Computed values

Calculations on tetragonal Nd3MgRu2 [No. 123] with GGA-PBE yield a volume of 25 Å³/atom.

With r²SCAN, we obtain for tetragonal Os3Al2Ge3 [No. 118] a volume of 15 Å³/atom.

Calculations on orthorhombic K2PdS2 [No. 71] with HSE06+D3 yield a volume of 23 Å³/atom.

Calculations on NaLi2AsO4 [I-42m] with r²SCAN yield a volume of 11 Å³/atom.

With GGA-PBE, we obtain for cubic U4Os7Si6 [No. 229] a volume of 16 Å³/atom.

Calculations on orthorhombic Mn4Te3S [No. 63] with r2SCAN+rVV10 yield a volume of 22 Å³/atom.

Calculations on tetragonal LaIr2B2C [No. 139] with r²SCAN yield a volume of 13 Å³/atom.

Calculations on Tl6Cr2O7 [P-6] with r²SCAN yield a volume of 20 Å³/atom.

With r2SCAN+rVV10, we obtain for Na2SrBi2O5 [C2] a volume of 16 Å³/atom.

Calculations on Fe2MoO4 [I41/a] with r2SCAN+U yield a volume of 12 Å³/atom.

With r²SCAN, we obtain for orthorhombic iron tetraboride a volume of 7 Å³/atom. In experiments on it, the volume is 7.28 Å³/atom (diffraction).

With GGA-PBE, we obtain for orthorhombic Na2MgBeN2 [No. 36] a volume of 14 Å³/atom.

With r2SCAN+rVV10, we obtain for orthorhombic bismuth niobate (BiNbO4) [No. 52] a volume of 14 Å³/atom. When it is measured, the volume is 13.83 Å³/atom (diffraction).

With HSE, we obtain for tetragonal K2MgH4 [No. 139] a volume of 16 Å³/atom. Measurements on it find a volume of 15.82 Å³/atom (diffraction).

With r²SCAN, we obtain for cubic Pt6CuBe [No. 225] a volume of 14 Å³/atom.

With r2SCAN+rVV10, we obtain for monoclinic CaHPO4·2H2O [No. 9] a volume of 9 Å³/atom. In experiments on it, the volume is 9.49 Å³/atom (325 K, diffraction).